DFT results

crystal, space group, case, experiment, functional, remark, result
trizinc diarsenide (Zn₃As₂), "P4₂/nmc, No. 137", -, Zn3As2 (I41/acd): band gap = 1.0 eV, HSEsol, -, computed bandgap 0.5 eV
cubic SrHfO3, Pm-3m, -, -, DFT (PBE), doubtful, orientationally averaged effective hole mass (harmonic average) 1.298 m_e
PtMoS₄, "P2/m, No. 10", -, -, rev-vdW-DF2, without LO-TO splitting, highest-frequency Γ mode without LO–TO splitting 350 cm-1
Pd₆AlBBi, "P6̄, No. 174", "ε_[0001] = -3.6%, uniaxial", -, DFT (r2SCAN), -, density of states within about 0.2 eV of the Fermi energy 0.304 states/eV per atom; strain energy 8.041 meV/atom; uniaxial stress (tension positive) -4.912 GPa
HgZn2Sn3P6, P-4m2, +2% biaxial strain in the (110) plane, -, DFT (PBE), -, εzz (z normal to the (110) plane) -2.052 %
alpha-tungstic oxide, "P4/nmm, No. 129", "(100) biaxial strain, ε = -1.5%", -, DFT (PBEsol), doubtful, orientationally averaged effective hole mass (harmonic average) 1.634 m_e
Sc₂TaNbO₈, "P2, No. 3", "ε_[100] = +1.2%, uniaxial", -, DFT-LDA, doubtful, orientationally averaged effective hole mass (harmonic average) 2.333 m_e
KLiNb₂O₆, "R3, No. 146", -, -, PBE0@PBE, -, computed bandgap 5.2 eV
NbReS4, -, sheet, -, DFT (PBEsol), -, electron effective mass 0.90 m_e
Mo₄SSe₇, "Pm, No. 6", "(001) biaxial strain, ε = +0.75%", -, GFN1-xTB (tight binding), doubtful: it relaxed to a cell whose proportions differ from the given one's by over 8%, orientationally averaged effective hole mass (harmonic average) 1.234 m_e; strain energy 1.129 meV/atom; average in-plane stress (σxx + σyy)/2 (tensile > 0) 1.164 GPa
Ta₂ZrN₃, "P6̄m2, No. 187", -, -, PET-OMat-S (machine-learned potential), -, ΔEf -1.1 eV atom⁻¹
AlB4N4P, R3m, +0.75% biaxial strain in the (0001) plane, -, DFT (PBE), -, V/N 8 A^3/atom
CdPbTe₂, "R3m, No. 160", -, -, DFT (PBE), -, orientationally averaged effective hole mass (harmonic average) 0.460 m_e
IrRhCo2, Cm, -, -, PET-OMat-S (machine-learned potential), -, wavenumber of the lowest-lying optical phonon at the Brillouin zone centre (negative if imaginary) 113.0 cm-1
CoNi₂Ge₆, "I4/mmm, No. 139", -, -, DFT (PBE), -, ΔEf -0.2 eV atom⁻¹
Na₃ScF₂Cl₄, "I4/mmm, No. 139", same cell size and shape as Na₃ScF₂Br₄, -, DFT (r2SCAN), doubtful, orientationally averaged effective hole mass (harmonic average) 4.447 m_e
Pb₂CdI₆, "P3m1, No. 156", -, -, PBE0@PBE, -, computed bandgap 3.3 eV
germanium(II) sulfide (GeS), -, "2D sheet, strained -0.75% along both in-plane axes", -, HSE06@PBE, -, computed lowest direct bandgap 2.581 eV
layered lithium cobaltate, "R3̄m, No. 166", "(112̄0) biaxial strain, ε = -0.5%", -, DFT (PBEsol), -, wavenumber of the lowest-lying optical phonon at the Brillouin zone centre (negative if imaginary) 249.7 cm-1
HfSi₃O₈, "P2, No. 3", "(001) biaxial strain, ε = +1.5%", -, DFT (PBE), -, largest O–ligand distance in the first coordination shell 2.020 Å; εzz (z normal to the (001) plane) -0.931 %
ZrNbO₄, "R3̄m, No. 166", -, -, revTPSS, -, density of states within about 0.2 eV of the Fermi energy 0.914 states/eV per atom
AuCrS₂, "R3̄m, No. 166", -, -, DFT (PBEsol), -, ΔEf -0.5 eV atom⁻¹
InAlBN3, P3m1, -, -, DFT (r2SCAN), without LO-TO splitting, highest-frequency Γ mode without LO–TO splitting 1112 cm-1
In₂GaAlS₆, "P6̄m2, No. 187", -, -, DFT (PBEsol), -, orientationally averaged effective hole mass (harmonic average) 0.790 m_e
cubic perovskite BiGaO₃, -, -, -, optB88-vdW, -, ν (Hill average) 0.269; polycrystalline longitudinal sound velocity 5.731 km/s; polycrystalline transverse sound velocity 3.223 km/s; θD^el 466.4 K
ScBN₂, "R3m, No. 160", -, -, GW (G0W0 from PBE), -, computed bandgap 3.6 eV
orthorhombic tridymite (silicon(IV) oxide), "C222₁, No. 20", -, "SiO2 (P42/mnm): optical gap = 8.75 eV (single crystal, 290 K, optical absorption threshold)", HSE06@PBE, -, computed lowest direct bandgap 7.355 eV
Si3Ge2, R-3m, -, -, rVV10, -, calculated density 4.259 g cm⁻³; mean nearest-neighbour distance 2.796 Å; cell length a 2.922 Å; unit-cell parameter c 36.31 Å; Si-site bond length averaged over the 12 nearest neighbours 2.909 Å
Co₄SiGe₃, "R3, No. 146", -, -, PET-OMat-S (machine-learned potential), -, ΔEf -0.3 eV atom⁻¹
AuTlAsCl, "P3m1, No. 156", pressure: 2 GPa, -, DFT (r2SCAN), doubtful, mean carrier speed at the Fermi energy 3.334 10⁵ m/s
CdSc₂O₄, "Fd3̄m, No. 227", -, -, DFT (PBE), -, ν (Hill average) 0.322; polycrystalline longitudinal sound velocity 6.763 km/s; polycrystalline transverse sound velocity 3.467 km/s; θD^el 486.7 K
HfTiTa2Nb2C6, P3m1, "+2.4% uniaxial strain along [0001], other dimensions held", -, r2SCAN+SOC, -, density of states within about 0.4 eV of the Fermi energy 0.296 states/eV per atom